Calculated properties

SCAN run on Ni2InSn (#123) finished: mean density of states in a window of roughly ±0.4 eV centred on E_F = 0.340 states/eV per atom
optB88-vdW run on Ge5S3Te2 (C2/m) finished: mean atomic volume = 24.0 Å^3/atom
GGA-PBEsol run on Au2Zn (#36) finished: ΔE_f = -0.14 eV per atom
r²SCAN run on In2AsSb (#25) finished: theoretical density = 5.571 g cm⁻³, nearest-neighbor distance averaged over all atoms = 2.707 Å, unit-cell edge length a = 4.480 Å, unit-cell parameter b = 13.49 Å, length of lattice vector c = 6.308 Å, average distance from the In site to its 4 nearest neighbors = 2.745 Å
r²SCAN run on Ga2Al3P3As2 (#160), -0.5% (0001) biaxial strain finished: unit-cell edge length a = 3.906 Å, length of lattice vector c = 48.18 Å, theoretical density = 3.625 g cm⁻³, nearest-neighbor distance averaged over all atoms = 2.385 Å, minimum first-shell coordination distance d_min of P = 2.364 Å, d_max from P to its first coordination shell = 2.384 Å
GGA-PBEsol run on Ba2ScZrO6 (#12), lattice parameters set to Ba2YZrO6 values finished: lowest Γ-point phonon frequency excluding acoustic modes (imaginary reported as negative) = 70.56 cm⁻¹
LDA run on osmium(VIII) oxide (#121), at a pressure of 2 GPa finished: mean atomic volume = 13.1 Å^3/atom [measured: OsO4 (C2) at ambient pressure: volume = 16.43 Å³/atom (diffraction)]
GGA-PBEsol run on ScNi2P2 (#164) finished: mean density of states in a window of roughly ±0.2 eV centred on E_F = 0.776 states/eV per atom, isotropic shear modulus μ (Hill approximation) = 57.92 GPa, aggregate Young's modulus Y (VRH) = 153.2 GPa, elastic tensor component C11 = 219.4 GPa, elastic tensor component C12 = 94.63 GPa, elastic tensor component C13 = 115.3 GPa
optB86b-vdW run on TeSe2 (#5), uniaxial strain ε = +0.8% along [010] (remark: doubtful: it relaxed to a cell whose proportions differ from the given one's by over 8%) finished: mean atomic volume = 27.5 Å^3/atom
r²SCAN run on caesium hexafluoroosmate(V) (#166) finished: mean atomic volume = 18.6 Å^3/atom
r²SCAN run on Co2RuSi2 (#139), +2% biaxial strain parallel to (001), zero out-of-plane strain finished: magnetic moment = 0.36 Bohr magnetons per atom
SevenNet-l3i5 (machine-learned potential) run on NbCoNiAl (#216), at a pressure of 3 GPa finished: mean atomic volume = 13.1 Å^3/atom